DFT results

r2SCAN+U predicts that cubic CsK2FeF6 in F-43m has a density of 3.56 g/cm³ and an energy above competing phases of 21 meV/atom.
DFT (r2SCAN) predicts that orthorhombic LaNi4Al in Cmmm has a shear modulus of 58 GPa and a Young's modulus of 153 GPa. Experimentally, LaNi4Al (alloy, P6/mmm) has a shear modulus of 54.1 GPa (ultrasound).